Calculated properties

Ca<sub>3</sub>Cr<sub>2</sub>O<sub>7</sub> (Cmc2<sub>1</sub>)
functional: PBE+U
formation energy: -2.8 eV per atom

Bi<sub>2</sub>CoNiO<sub>6</sub> (P4mm), +2% uniaxial strain along [001]
functional: rev-vdW-DF2
net magnetic moment: 0.1 μB per atom

HfNb<sub>3</sub>Si<sub>8</sub> (C222)
functional: GGA-PBE
volume: 15 Å³ per atom

GaAlNAs (P3m1)
functional: GGA-PBE
volume: 17 Å³ per atom

VO<sub>2</sub> (Pmc2<sub>1</sub>)
functional: GGA-PBE
remark: not the ground state; doubtful: the cell's symmetry or starting geometry may have kept it from a lower structure
volume: 11 Å³ per atom
expt.: VO2 (P21/c): volume 9.79 Å³/atom (diffraction)

WRu2Al (Fm-3m)
functional: SevenNet-l3i5 (machine-learned potential)
lowest optical phonon at the zone centre (negative if imaginary): 113.6 cm⁻¹

CuFeSe<sub>2</sub> (R-3m), started as R-3m
functional: GGA-PBEsol
lattice constant a: 3.421 Å
lattice constant c: 18.74 Å
density: 7.275 g/cm³
mean distance to the nearest neighbour: 2.504 Å
shortest distance from Cu to another atom: 2.546 Å
expt.: CuFeSe2 (eskebornite, Pm-3m): density 5.35 g/cm³ (directly measured)

Mg<sub>3</sub>Y<sub>2</sub>P<sub>4</sub> (P-43m), on the lattice of Mg3Y2As4
functional: r²SCAN
hole mass (harmonic mean over directions): 0.624 m_e

LiHAs<sub>2</sub>O<sub>6</sub> (R32)
functional: PBE+D3(BJ)
density: 5.145 g/cm³
mean distance to the nearest neighbour: 1.688 Å
lattice constant a: 4.703 Å
lattice constant c: 12.83 Å

ZrTi<sub>2</sub>N<sub>3</sub> (P-3m1), at 7.5 GPa
functional: GGA-PBEsol
lowest optical phonon at the zone centre (negative if imaginary): 181.4 cm⁻¹

ordered W<sub>0.5</sub>Mo<sub>0.5</sub>Se<sub>2</sub> (Pmmn), -1.5% uniaxial strain along [001]
functional: GFN1-xTB (tight binding)
remark: without LO-TO splitting
highest zone-center phonon frequency: 308 cm⁻¹

SrAl<sub>2</sub>HfO<sub>6</sub> (P-3m1)
functional: rSCAN
calculated smallest direct gap: 3.240 eV

CdSiP<sub>2</sub> chalcopyrite
functional: r²SCAN
hole mass (harmonic mean over directions): 0.288 m_e
expt.: hole mass 0.7 m_e (chalcopyrite)

AlNbN<sub>2</sub>Br<sub>2</sub> (Pm)
functional: PBE0@PBE
calculated band gap: 3.0 eV

In<sub>2</sub>AlSb<sub>3</sub> (I-4m2), +1% biaxial strain in the (001) plane, other dimensions held
functional: r²SCAN
lowest optical phonon at the zone centre (negative if imaginary): 43.16 cm⁻¹

Y<sub>2</sub>HfTiO<sub>7</sub> (Cm), -1% biaxial strain in the (010) plane
functional: SevenNet-l3i5+D3(BJ) (machine-learned potential)
energy relative to the unstrained cell: 1.447 meV/atom
mean in-plane stress, positive in tension: -1.475 GPa

Sn2Ge2SeTe3 (Cm), -1.6% uniaxial strain along [001]
functional: GGA-PBE
mean electron effective mass: 0.28 electron masses

stishovite (SiO2) (P42/mnm), +2.25% shear strain between [110] and [001]
functional: GGA-PBEsol
energy relative to the unstrained cell: 2.998 meV/atom
shear stress: 5.434 GPa

Hf2AgIn (P4mm)
functional: PET-OMat-S (machine-learned potential)
bulk modulus: 86 GPa

CsBr (Pm-3m), on the lattice of TlBr
functional: GGA-PBE
mean distance to the nearest neighbour: 3.509 Å
mean distance from the Cs site to its 8 nearest neighbours: 3.509 Å

AlB3As4 (Pmm2), at 1 GPa
functional: PBE+D3(BJ)
lattice constant a: 3.507 Å
lattice constant b: 6.704 Å
lattice constant c: 6.250 Å
density: 4.058 g/cm³
mean distance to the nearest neighbour: 2.007 Å
mean distance from the As site to its first shell of neighbours: 2.008 Å

AlB<sub>5</sub>P<sub>6</sub> (Amm2)
functional: PBE+D3(BJ)
volume: 16 Å³ per atom

MgMnOS (Cm), +1.2% uniaxial strain along [100]
functional: GGA-PBE
net magnetic moment: 0.0 μB per atom

Zn<sub>3</sub>InGaO<sub>6</sub> (R3m), +3% uniaxial strain along [0001], other dimensions held
functional: GGA-PBE
mean distance to the nearest neighbour: 2.032 Å
shortest distance from O to its first shell of neighbours: 1.928 Å
longest distance from O to its first shell of neighbours: 2.235 Å

Ni2RuFe (Fm-3m)
functional: LDA
remark: not the ground state; doubtful
formation energy: 0.3 eV per atom

ordered W<sub>0.125</sub>Mo<sub>0.875</sub>N (P3m1), -1.5% biaxial strain in the (0001) plane
functional: GGA-PBE
strain normal to the (0001) plane: 0.922 %

berndtite (SnS<sub>2</sub>) (P-3m1), +0.75% shear strain between [11-20] and [0001]
functional: LDA
calculated smallest direct gap: 1.463 eV
expt.: unstrained SnS2 (CdI2 type, P-3m1): smallest direct gap 2.88 eV (single crystal, forbidden direct transitions, optical absorption)

Li<sub>2</sub>TaNbO<sub>6</sub> (R-3)
functional: PW91
remark: doubtful: it includes the strain energy of another functional's geometry
formation energy: -2.7 eV per atom

ZrNbN<sub>2</sub> (P4/mmm)
functional: GGA-PBE
remark: without LO-TO splitting
highest zone-center phonon frequency: 509 cm⁻¹

HfGeO<sub>4</sub> (P-4m2)
functional: r²SCAN
calculated smallest direct gap: 1.787 eV

GaNbC2 (P63mc)
functional: RPBE
hole mass (harmonic mean over directions): 0.652 m_e

NbVO<sub>5</sub> (Cm), +2.4% biaxial strain in the (010) plane, other dimensions held
functional: GGA-PBEsol
mean distance to the nearest neighbour: 1.761 Å
longest distance from V to its first shell of neighbours: 2.103 Å